| formula | space group | system | experiment | theory | remark | calculated bandgap [eV] |
|---|---|---|---|---|---|---|
| calcium orthostannate (Ca2SnO4) | Pbam, no. 55 | - | band gap = 5.05 eV | HSE06@PBE | - | 4.3 |
| AlBIn2Sb4 | Pmm2, no. 25 | - | - | r²SCAN | - | 0.0 |
| 6H-zinc sulfide | P6_3mc, no. 186 | (10-10)-oriented surface, 11.1 Å thick film | bulk ZnS (6H, P63mc): band gap = 3.84 eV | HSE06@PBE | - | 2.0 |
| ordered Ge0.5Si0.5P | Cm, no. 8 | ultrathin sheet, thickness of 2 layers | - | PBE0@PBE | - | 2.2 |
| Zr2Se2TeS | - | sheet | - | HSEsol | doubtful: the step to a band edge, which was taken from another method's bands, may not hold here | 0.0 |
| ordered AlP0.5Sb0.5 | P3m1, no. 156 | (11-20)-oriented surface, 4.1 Å thick film | - | HSE06@PBE | - | 2.3 |
| MoP | P-6m2 | (11-20) surface, 8.0 Å film | bulk MoP (P-6m2): band gap = 0 eV (a metal, no gap) | WC | - | 0.0 |
| alpha-tin selenide | - | ultrathin sheet, thickness of 4 layers | SnSe (alpha phase monolayer, staggered black-phosphorus type, Pnma): band gap = 2.12 eV (monolayer, film, 4.2 K, scanning tunneling spectroscopy) | HSE06@PBE | doubtful: the step to a band edge, which was taken from another method's bands, may not hold here | 1.2 |
| In5GaTeSe5 | - | sheet | - | PBE+rVV10L | - | 1.4 |
| PtSeTe | P3m1, no. 156 | (11-20)-oriented surface, 11.8 Å thick film | - | LDA | - | 0.0 |
| BaMg2P2 | P-3m1, no. 164 | (11-20)-oriented surface, 13.2 Å thick film | - | PBE0@PBE | - | 2.8 |
| zinc-blende gallium nitride | - | (110)-oriented surface, 9.6 Å thick film | bulk GaN (zincblende, F-43m): band gap = 3.23 eV (298 K) | PBE0@PBE | - | 3.3 |